Calculations on rhombohedral SrGeO3 [R32] (external pressure of 20 GPa) with GLLB-SC yield a theoretical smallest direct gap of 4.231 eV. As measured, SrGeO3 (cubic perovskite, Pm-3m) at ambient pressure has a smallest direct gap of 3.5 eV.

With HSE06, we obtain for rhombohedral GeBiSbTe4 [R3m] (-2% biaxial strain parallel to (0001)) a theoretical band gap of 0.35 eV. Experiment gives unstrained GeBiSbTe4 (trigonal, R-3m) a band gap of 0.2 eV.

Calculations on trigonal Ni2Zn2Ta2O9 [P-3c1] with PBE+U yield a magnetic moment of 0.00 μB/atom.

With r2SCAN, we obtain for zinc-blende SiGe [F-43m] an energy relative to the I-4m2 structure of -432.2 meV/atom.

Calculations on tetragonal Rb2WF4Cl2 [P4/mmm] with PBE yield a formation energy of -1.77 eV/atom.

Calculations on a sheet of SbVN2Cl2 (-0.8% biaxial strain in its plane) with LDA yield a density of states within about 0.2 eV of the Fermi level of 0.387 states/eV per atom.

With PBEsol, we obtain for cubic LiCo2Sn [Fm-3m] a mean Fermi velocity of 3.124 10⁵ m/s, a shear modulus (Hill average) of 72.48 GPa, a Young's modulus (Hill average) of 185.9 GPa, an elastic constant C11 of 202.7 GPa, an elastic constant C12 of 112.5 GPa and an elastic constant C44 of 99.65 GPa.

Calculations on rhombohedral InAlTe3 [R-3] with WC (remark: doubtful) yield a density of states within about 0.2 eV of the Fermi level of 0.026 states/eV per atom.

Calculations on monoclinic PdPtGeSi [Pm] with PBE yield a mean distance from the Pd site to its 10 nearest neighbours of 2.731 Å.

With EAM (force field), we obtain for orthorhombic FePtPdNi [Pmmm] (+2% strain along [010], no Poisson relaxation) an energy relative to the unstrained cell of 3.932 meV/atom and a uniaxial stress, positive in tension of 4.822 GPa.

With MEAM (force field), we obtain for CsCl-type FeAl (-2% biaxial strain parallel to (001)) an energy relative to the unstrained cell of 2.779 meV/atom and a mean in-plane stress, positive in tension of -1.630 GPa.

Calculations on RuPdGeSi [P4mm] with revTPSS yield a theoretical band gap of 0.00 eV.